DFT results

zincblende Si0.5Ge0.5, under biaxial strain of +1.5% in the (001) plane by GFN1-xTB (tight binding) -> volume 23 Å³/atom
Ru3Sb4 in C2/m, +0.75% uniaxial strain along [010] by DFT (PBE) -> density of states within about 0.2 eV of the Fermi level 0.574 states/eV per atom
ordered SrHf0.5Ti0.5O3 in I4/m, tetragonal, under biaxial strain of +0.8% in the (110) plane by DFT (PBEsol) -> lattice constant c 8.106 Å, density 6.477 g/cm³, mean distance to the nearest neighbour 2.104 Å, shortest distance from Hf to its first shell of neighbours 2.053 Å, longest distance from Hf to its first shell of neighbours 2.071 Å, strain normal to the (110) plane -0.451 %
Ta2Se5 in C2/m, monoclinic by RPBE (remark: doubtful: it relaxed to a cell whose proportions differ from the given one's by over 8%) -> formation energy -0.4 eV/atom
ordered Ba0.75Sr0.25Te in Pm-3m, cubic, [110] axis strained uniaxially by +2% by HSE06@PBE -> theoretical band gap 2.1 eV
Ta2NbCN2 in Pm by DFT (PBE) -> density of states within about 0.2 eV of the Fermi level 0.226 states/eV per atom
Ta2NbSe2Te4 in Cm, monoclinic, [001] axis strained uniaxially by -1.5% by PBE+D3(BJ) -> longest distance from Nb to its first shell of neighbours 3.168 Å, mean transverse strain 0.307 %
chalcopyrite BeGeP2, [001] axis strained uniaxially by +1.5% by PET-OMat-S (machine-learned potential) (remark: without LO-TO splitting) -> highest zone-center phonon frequency 594 cm-1
wurtzite GaP in P63mc by DFT-LDA -> theoretical band gap 1.3 eV; vs experimental value: GaP (P63mc): band gap = 2.19 eV (nanostructure, film, 10 K, photoluminescence excitation)
niobium pentafluoride (NbF5) in I4/m, tetragonal by r2SCAN+D3(BJ) (remark: without LO-TO splitting) -> highest zone-center phonon frequency 703 cm-1
Sr2ZnTeO6 in C2/m, monoclinic by HSE06@PBE -> theoretical smallest direct gap 3.240 eV; vs experimental value: band gap = 4.14 eV (powder, 298 K, diffuse reflectance)
ordered PdGe0.5Si0.5 in P4/mmm, tetragonal by DFT (PBE) -> density 8.592 g/cm³, mean distance to the nearest neighbour 2.700 Å, lattice constant a 4.424 Å, lattice constant c 3.096 Å, mean distance from the Pd site to its 8 nearest neighbours 2.700 Å
TaMo3S7Te in Cm, monoclinic by PBE+D3(BJ) -> formation energy -0.9 eV/atom
BaMgTe2O7 in Ama2, orthorhombic by DFT (PBEsol) (remark: doubtful) -> hole mass (harmonic mean over directions) 1.700 m_e
HfAu2 in I4/mmm, tetragonal by LAK -> volume 19 Å³/atom
CdSnO2 in P4mm, tetragonal, 2 GPa by r2SCAN+D3(BJ) -> change in volume -4.911 %
Ni4AuCuSn2 in R-3m, rhombohedral by PET-OMat-S (machine-learned potential) (remark: without LO-TO splitting) -> highest zone-center phonon frequency 210 cm-1
Bi2Sb4SeTe8 in Cm by PBE+D3(BJ) -> formation energy -0.2 eV/atom
Pb2SbTaO6 in Amm2, orthorhombic by DFT-LDA (remark: doubtful: it includes the strain energy of another functional's geometry) -> formation energy -1.9 eV/atom
ordered Ba0.5Sr0.5H2 in P4/mmm, tetragonal by DFT-LDA (remark: doubtful: the gap is so narrow that the bands may be inverted) -> hole mass (harmonic mean over directions) 0.287 m_e
FeCoPdNi in Pmmm, -3% biaxial strain in the (100) plane by DFT (PBEsol) -> net magnetic moment 1.4 μB/atom; vs experimental value: unstrained Fe0.25Co0.25Ni0.25Pd0.25 (alloy, Fm-3m): saturation moment per atom = 1.478 μB (magnetization isotherm at 50 K)
hexagonal chromium disilicide by DFT (PBEsol) -> volume 12 Å³/atom; vs experimental value: volume = 12.02 Å³/atom (diffraction)
Co3PdB2 in Fmm2, +3% uniaxial strain along [001], other dimensions held by DFT (PBEsol) -> mean distance to the nearest neighbour 2.164 Å, shortest distance from Co to its first shell of neighbours 2.152 Å, longest distance from Co to its first shell of neighbours 2.777 Å
ordered RbSnCl1.5I1.5 in Pmmm, orthorhombic, 1 GPa by PET-OMat-S (machine-learned potential) -> volume 40 Å³/atom
SnGe5Se2Te4 in Cm, monoclinic by AM05 (remark: doubtful: it includes the strain energy of another functional's geometry) -> formation energy -0.1 eV/atom
AlB2-type hafnium diboride in P6/mmm, hexagonal, under biaxial strain of +1.6% in the (0001) plane by LDA (VWN)+SOC -> theoretical band gap 0.0 eV; vs experimental value: unstrained HfB2 (P6/mmm): band gap = 0 eV (a metal, no gap)
α-cesium chloride in Pm-3m, cubic, biaxially strained by +1.5% in the (001) plane, cell otherwise fixed by DFT (PBEsol) -> mean distance to the nearest neighbour 3.561 Å, shortest distance from Cl to its first shell of neighbours 3.561 Å, longest distance from Cl to its first shell of neighbours 3.561 Å
SnSi3CGe3 in Pmm2, orthorhombic, biaxially strained by -3.6% in the (001) plane, cell otherwise fixed by GFN1-xTB (tight binding) -> theoretical band gap 0.0 eV
PbGeSe2Te, ultrathin sheet by HSE06 hybrid DFT -> theoretical band gap 0.0 eV
Sc2Ti2O7 in C2/m, monoclinic, [100] axis strained uniaxially by -0.75% by MACE-MPA-0 (machine-learned potential) -> energy relative to the unstrained cell 0.459 meV/atom, uniaxial stress, positive in tension -1.450 GPa
wurtzite boron nitride, under uniaxial strain of +2% in the [1-100] direction, other dimensions fixed by HSE06@PBE -> theoretical smallest direct gap 9.696 eV; vs experimental value: BN (hexagonal (h-BN), P63/mmc): smallest direct gap = 6.45 eV (film, doped, 300 K, photocurrent excitation spectroscopy)
ordered Hf0.5Zr0.25Ti0.25O2 in P-4m2, tetragonal, 3 GPa by DFT (PBE) (remark: doubtful: the differences between the cells may be largely numerical noise or rounding) -> mean electron effective mass 1.30 m_e